Crystal & Symmetry & System & Functional & Enthalpy of formation [eV/atom] & expt. \\
\hline
Ti₃Cu₂O₇ & P-1 & - & r²SCAN & -2.59 & - \\
Cu₂BiSbS₄ & P3m1 & - & r2SCAN+D4 & -0.29 & - \\
Pd₂Co₂Ta₃ & I4/mmm & NSP calculation & r²SCAN & -0.15 & - \\
Ta₄GeC₃ & P6₃/mmc & - & r²SCAN & -0.60 & - \\
ilmenite NiTiO3 & R-3 & - & r2SCAN+U & -2.48 & formation enthalpy -1202 kJ/mol (298 K, Kubaschewski's thermochemical tables) \\
NbS₃ (niobium trisulphide) & P2₁/m & - & r2SCAN+rVV10 & -0.92 & - \\
Ta4V3B4C4 & Immm & - & GGA-PBEsol & -0.79 & - \\
KSr2YPtZn3 & P-6m2 & - & r2SCAN+rVV10 & -0.44 & - \\
CoCaSi & P4/nmm & - & r2SCAN+rVV10 & -0.47 & - \\
Ru₂ZrSi₂ & I4/mmm & - & r²SCAN & -0.84 & - \\
Ta₄Hf₄Si₉As₃SeS₃ & P4mm & - & r²SCAN & -0.85 & - \\
LaOBr (lanthanum oxide bromide) & P4/nmm & - & r2SCAN+rVV10 & -3.33 & - \\
VAs (vanadium monoarsenide) & P6₃/mmc & - & GGA-PBEsol & -0.53 & - \\
AlGa₂FeMn₂ & Cmmm & - & r²SCAN & -0.24 & - \\
Zn₄RbSbTe₃O₁₆ & P2/m & - & r²SCAN & -1.37 & - \\
Cu₂Cs₂TeS & Pmmn & - & r²SCAN & -0.75 & - \\
CsIn2AsSe2 & P-4m2 & - & r2SCAN+rVV10 & -0.86 & - \\
Sc₂PS & R-3m & - & r2SCAN+rVV10 & -1.99 & - \\
Ag7Bi8As9 & P21/m & - & r2SCAN+rVV10 & 0.01 & - \\
B₃S₃Cl₃ & P6₃/m & - & optB86b-vdW & -0.74 & - \\
Ti3V3C5 & Cm & - & r²SCAN & -0.83 & - \\
Cd₂Ti & I4/mmm & NSP calculation & r2SCAN+rVV10 & -0.03 & - \\
Sc₂BrF₅ & P4/mmm & - & r²SCAN & -3.85 & - \\
ZnPbO₂ & P3₁21 & - & r²SCAN & -1.28 & - \\